DFT results

r²SCAN predicts that Mg<sub>2</sub>Ta<sub>2</sub>O<sub>5</sub> (#2) has a mean atomic volume of 11.4 Å^3/atom. HSE gives BeSiN<sub>2</sub> (#155) a mean atomic volume of 10.1 Å^3/atom. When BeSiN2 (Pna21) is measured, the volume is 8.36 Å³/atom (diffraction). r²SCAN predicts that NaSr5Ti4V2N12 (P4mm) has a mean atomic volume of 14.1 Å^3/atom. r²SCAN gives MoAlB MAB phase (Cmcm) a mean atomic volume of 11.6 Å^3/atom. When it is measured, the volume is 11.61 Å³/atom (diffraction).